crystal	symmetry	case	theory	remark	result	expt.
SrLaAg2As2	P-3m1	on the lattice of SrLaAg2Sb2	HSE06 hybrid DFT	-	theoretical band gap 0.00 eV	-
PtCu3	R-3m	on the lattice of PtNi3	DFT (PBEsol)	without LO-TO splitting	highest zone-center phonon frequency 295 cm⁻¹	-
CaWO4	I41/a	-	DFT (PBEsol)	-	lowest optical phonon at the zone centre (negative if imaginary) 76.63 cm⁻¹; mean lattice thermal conductivity at 300 K 2.252 W/(m K); lattice thermal conductivity across the c axis at 300 K 2.375 W/(m K); lattice thermal conductivity along the c axis at 300 K 2.005 W/(m K); mean lattice thermal conductivity at 300 K with a single isotope of each element 2.257 W/(m K)	thermal conductivity 4.6 W/(m K) (single crystal)
Sr4BrCl7	Pm	-	r2SCAN meta-GGA	-	volume 31.0 Å³ per atom	-
FrCdCl3	Pm-3m	+2.25% shear strain between [110] and [001]	SG4	-	static dielectric constant 11.7	-
CuAl5	P4/mmm	-	HSE06 hybrid DFT	doubtful	density of states within about 0.2 eV of the Fermi level 0.312 states/eV per atom	-
TaRuCoZn	F-43m	-	DFT (PBEsol)	-	elastic constant C44 119.3 GPa; Poisson's ratio (Hill average) 0.317; longitudinal speed of sound in a polycrystal 5.461 km/s; transverse speed of sound in a polycrystal 2.828 km/s; elastic Debye temperature 396.7 K	-
Sr2YScNi4Zn2	C222	on the lattice of Sr2YScPt4Zn2	AM05	-	density of states within about 0.2 eV of the Fermi level 0.631 states/eV per atom	-
Ti2GaAl3	R-3m	-	HSE06 hybrid DFT	-	formation energy -0.38 eV per atom	-
cassiterite (SnO2)	-	at 5 GPa	rigid-ion Morse (force field)	-	volume 11.7 Å³ per atom	SnO2 (P42/mnm) at ambient pressure: volume 11.91 Å³/atom (diffraction)
TiPtS2Se2	P3m1	-	r²SCAN+D3(BJ)	-	formation energy -0.95 eV per atom	-
Sb2S2Te	R-3m	-	TM	-	mean electron effective mass 0.14 electron masses	-
BaCuInSi2	I-4m2	-	HSE06 hybrid DFT	-	volume 21.7 Å³ per atom	-
GeSiO3	R-3	-	DFT (PBEsol)	-	volume 12.3 Å³ per atom	-
HgZn3Se3Te	P3m1	-	PET-OMat-S (machine-learned potential)	-	lowest optical phonon at the zone centre (negative if imaginary) 22.92 cm⁻¹	-
K2CaMg2Te4	C2/m	-	DFT (PBEsol)	without LO-TO splitting	highest zone-center phonon frequency 295 cm⁻¹	-
SrSe	P63/mmc	on the lattice of SrTe	r2SCAN meta-GGA	-	mean distance to the nearest neighbour 3.372 Å; mean distance from the Se site to its 6 nearest neighbours 3.372 Å	-
ScGaAlN3	P3m1	-0.75% biaxial strain in the (0001) plane	HSE06 hybrid DFT	-	theoretical smallest direct gap 3.187 eV	-
In2GaTeSe2	P3m1	-	PET-OMAD-S+D3(BJ) (machine-learned potential)	without LO-TO splitting	highest zone-center phonon frequency 256 cm⁻¹	-
CsAgMgTe2	I-4m2	+1.5% uniaxial strain along [100]	r²SCAN+rVV10	-	volume 33.2 Å³ per atom	-
B3PAsSb	P3m1	+1.6% uniaxial strain along [0001], other dimensions held	DFT (PBEsol)	-	energy relative to the unstrained cell 3.621 meV/atom; uniaxial stress, positive in tension 5.021 GPa	-
Sn4O5	I4/m	-	HSE06 hybrid DFT	-	formation energy -0.80 eV per atom	-
Mg5Au	P4/mmm	on the lattice of Mg5Ni	MS-B86bl	-	density of states within about 0.2 eV of the Fermi level 0.382 states/eV per atom	-
CdI2-type SiS2	P-3m1	-	rev-vdW-DF2	-	volume 18.3 Å³ per atom	SiS2 (I-42d): volume 21.34 Å³/atom (diffraction)
cubic perovskite BaNbO3	Pm-3m	-	mBEEF	-	density of states within about 0.2 eV of the Fermi level 0.257 states/eV per atom	-
InZrAg	P63/mmc	on the lattice of MgZrAg	r2SCAN meta-GGA	-	resistivity from phonons at 300 K (in the basal plane) 100.8 μΩ cm; resistivity from phonons at 300 K (along c) 15.17 μΩ cm; electron-phonon coupling constant λ 0.729; electrons' mean free path at 300 K 3.369 nm	-
ScIrAg6	Fm-3m	on the lattice of ScIrRh6	DFT (PBEsol)	doubtful	density of states within about 0.2 eV of the Fermi level 0.509 states/eV per atom	-
PdAuZn10	C2/m	-	DFT (PBEsol)	-	density of states within about 0.4 eV of the Fermi level 0.225 states/eV per atom	-
Ag2CdSiTe4	I-42m	-	MACE-MPA-0 (machine-learned potential)	-	volume 32.7 Å³ per atom	-
Ti3Zn2In	P4/mmm	-	HSE06 hybrid DFT	-	volume 16.6 Å³ per atom	-
GaInAs2	R-3m	-	HSE06 hybrid DFT	-	lowest optical phonon at the zone centre (negative if imaginary) 42.64 cm⁻¹	-
WAgGa	P4/nmm	-	r2SCAN meta-GGA	-	density of states within about 0.2 eV of the Fermi level 0.295 states/eV per atom; Drude plasma energy (mean over directions) 3.108 eV; Drude plasma energy (in the basal plane) 3.409 eV; Drude plasma energy (along c) 2.396 eV; resistivity times mean free path, ρλ (mean over directions) 28.31 10⁻¹⁶ Ω m²; resistivity times mean free path, ρλ (in the basal plane) 25.58 10⁻¹⁶ Ω m²	-